Computed values

Crystal; Symmetry; Functional; Remark; Result; experiment
KAu2CrF6; P-31m; r2SCAN+U; -; energy of formation -1.90 eV/atom; -
rock-salt barium monotelluride; Fm3̄m, #225; r2SCANh; -; theoretical band gap 2.48 eV; -
Co₃RuBe₄; Fmm2, #42; r²SCAN; -; energy of formation -0.17 eV/atom; -
Rb₃Mn₂Sb₂F₁₃; C2/m, #12; r2SCAN+U; -; energy of formation -2.81 eV/atom; -
BaHfCl₆; Fddd, #70; PBE; -; volume 36.4 Å³/atom; -
MoBeB; P-6m2; r²SCAN; -; net moment 0.00 μB/atom; -
TlTaBr₆; I4̄, #82; vdW-DF-cx; -; energy of formation -0.89 eV/atom; -
ordered In₀.₅Al₁.₅Te₃; Cm, #8; r²SCAN; -; bulk modulus 17 GPa; -
Mn₂FeO₆; P4̄2₁m, #113; r2SCAN+U; -; "density 5.10 g/cm³; energy above competing phases 61 meV/atom"; -
CeNi₂Al₄Ge₂; P3̄m1, #164; r²SCAN; the magnetic order is undecided; net moment 0.00 μB/atom; -
Gd2C; R-3m; r²SCAN; -; net moment 5.17 μB/atom; saturation moment per atom 5.2 μB (anti-CdCl2-type layered rhombohedral, single crystal, 2 K, vibrating sample magnetometry)
NaLiHg2Cl6; Pmc21; r2SCAN+rVV10; -; energy of formation -1.32 eV/atom; -
Mn₂SnCl₆; Pnnm, #58; r2SCAN+U; -; "largest altermagnetic splitting 0.22 eV; mean altermagnetic splitting 0.048 eV; lead of the best altermagnetic order over the best other 0.9 meV per magnetic atom"; -
Rb2NiC2; P-3m1; r2SCAN+rVV10; -; "density 3.48 g/cm³; energy above competing phases 124 meV/atom; cohesive energy 4.30 eV/atom"; -
Li₂Ni₅O₇; C2/m, #12; r²SCAN; -; volume 8.5 Å³/atom; -
Be2BrCl3; Pc; HSE06; -; theoretical band gap 7.37 eV; -